Task: estimate the r2SCAN+rVV10 result for 2H-VTe2 in P63/mmc.
Answer: mean atomic volume 26 A^3/atom
In the lab, VTe2 (C2/m) shows a volume of 24.47 Å³/atom (diffraction).

Q: What does DFT-r2SCAN give for a (213)-oriented tetragonal CuNi$_2$Si surface in I4/mmm, tetragonal (NSP calculation)?
A: The electron work function is 4.7 eV.

Task: estimate the G0W0@r2SCAN (with r2SCAN's spin-orbit coupling added) result for orthorhombic selenium(IV) oxide in Pna2$_1$, orthorhombic.
Answer: theoretical direct QP gap (G₀W₀+SOC) 4.96 eV and theoretical minimum direct gap minus fundamental gap from G0W0 with spin-orbit coupling 0.05 eV

Q: What does r2SCAN+rVV10 give for a (100)-oriented monoclinic Ag$_3$S$_2$SbSe$_2$ surface in C2, monoclinic?
A: The surface energy γ is 0.3 J/m^2.

Task: estimate the DFT-r2SCAN result for trigonal B$_4$N$_2$O$_3$ in P31m, trigonal.
Answer: total magnetic moment per atom 0.0 μB per atom

Task: estimate the DFT-r2SCAN result for monoclinic gadolinium orthoarsenate in P2$_1$/c, monoclinic.
Answer: E$_{form}$ -2.5 eV per atom

Task: estimate the DFT-r2SCAN result for tetragonal Ga$_5$NiSc in P4/mmm, tetragonal.
Answer: total magnetic moment per atom 0.0 μB per atom

Q: What does RPBE give for trigonal Ag$_4$Li$_4$PtSn$_3$ in P31m, trigonal (slab: large)?
A: The DFT-RPBE adsorption energy E$_{ads}$ of H is 0.16 eV, the DFT-RPBE adsorption energy E$_{ads}$ of S is -1.14 eV and the ΔE_H* − ΔE_S* (RPBE) is 1.29 eV.

Q: What does rev-vdW-DF2 give for rhombohedral Al$_3$RhS$_6$ in R3, rhombohedral?
A: The theoretical lowest direct bandgap is 1.53 eV.

Q: What does DFT-r2SCAN give for trigonal C$_2$N$_4$O$_6$SeY$_6$ in P$\bar{3}$m1, trigonal?
A: The mean atomic volume is 15 A^3/atom.

Task: estimate the DFT-r2SCAN result for MgB2C2 in Pnnm.
Answer: mean atomic volume 9 A^3/atom

Task: estimate the DFT-r2SCAN result for trigonal C$_{12}$Ca$_4$Pd$_3$ in P$\bar{3}$m1, trigonal.
Answer: E$_{form}$ -0.2 eV per atom

Task: estimate the DFT-HSE06 result for cubic GaHfLiPt in F$\bar{4}$3m, cubic.
Answer: theoretical band gap 1.8 eV

Task: estimate the HSE06+D3 result for NaMoSe2 in P-1 (no spin).
Answer: E$_{form}$ -0.9 eV per atom

Q: What does r2SCANh give for In8V7O28(PO4) in Cmm2?
A: The E$_{form}$ is -2.3 eV per atom.

Task: estimate the B3LYP result for orthorhombic Al$_{18}$Au$_{17}$BiS$_{36}$ in Amm2, orthorhombic.
Answer: E$_{form}$ -0.9 eV per atom

Task: estimate the G0W0 with spin-orbit coupling result for monoclinic Ag$_2$HgSSe$_3$Sn in Cm, monoclinic.
Answer: theoretical band gap 0.3 eV

Q: What does DFT-r2SCAN give for the (14-50) surface of Zn6Be21GeTe28 in R3?
A: The surface energy γ is 0.3 J/m^2.

Q: What does r2SCAN+U give for monoclinic strontium molybdate(IV) in C2/m, monoclinic?
A: The density is 5.99 g/cm³ and the energy relative to the most stable decomposition products is 9 meV atom⁻¹.
Measurements on SrMoO3 (perovskite, Pm-3m) find a density of 6.12 g/cm³ (from unit-cell volume).

Q: What does an optimally tuned hybrid (PBE-based, with a spin-orbit correction) give for chalcopyrite silver indium diselenide?
A: The theoretical smallest vertical gap minus fundamental gap at the optimally tuned hybrid level is 0.00 eV.

Q: What does DFT-HSE06 give for monoclinic CuMoO$_8$TeV in P2$_1$/c, monoclinic?
A: The theoretical band gap is 2.4 eV.

Q: What does r2SCAN+rVV10 give for a (0001)-oriented rhombohedral ClO$_3$SeY$_3$ surface in R$\bar{3}$m, rhombohedral?
A: The ionization energy is 6.5 eV.

Task: estimate the DFT-r2SCAN result for Ti3W3Re3Pd in P4/mmm.
Answer: density 14.71 g/cm³, energy relative to the most stable decomposition products 81 meV atom⁻¹, atomisation energy per atom 6.78 eV per atom and density of states at the Fermi energy 0.38 per eV per atom

Task: estimate the DFT-r2SCAN result for BeSi4O9 in Aem2.
Answer: E$_{form}$ -3.0 eV per atom

Task: estimate the r2SCAN+rVV10 result for Cu4TiS4 in P-43m.
Answer: elastic shear modulus 41 GPa and elastic modulus 106 GPa

Task: estimate the DFT-r2SCAN result for cubic Ni$_5$Sc in F$\bar{4}$3m, cubic.
Answer: E$_{form}$ -0.2 eV per atom

Task: estimate the the study of adsorption in BEEF-vdW (on RPBE's structures) result for the (101) surface of Ti3S4 in C2/m (slab: large).
Answer: standard deviation of the hydrogen adsorption energy over the BEEF-vdW ensemble 0.08 eV

Q: What does r2SCAN+rVV10 give for KSc4Zr6C9F2 in R-3m?
A: The E$_{form}$ is -1.3 eV per atom.

Task: estimate the r2SCAN+rVV10 result for orthorhombic Ag$_2$Cl$_8$MgSn$_2$ in Pnn2, orthorhombic.
Answer: mean atomic volume 26 A^3/atom

Task: estimate the r2SCAN+U+rVV10 result for PbFe7(SO4)8(OH)7·H2O in P1.
Answer: elastic shear modulus 36 GPa and elastic modulus 91 GPa

Q: What does derived from HSE06, and from the study of self-trapping (r2SCAN, with the carrier's self-interaction removed), with any spin-orbit correction give for monoclinic Na$_2$O$_{10}$Sr$_4$ in P2$_1$/c, monoclinic?
A: The theoretical separation of the self-trapped hole level from the CBM (any SOC correction included in the gap) is 1.91 eV.

Q: What does DFT-r2SCAN give for Mg2ZnBN3 in P63/mmc?
A: The mean atomic volume is 12 A^3/atom.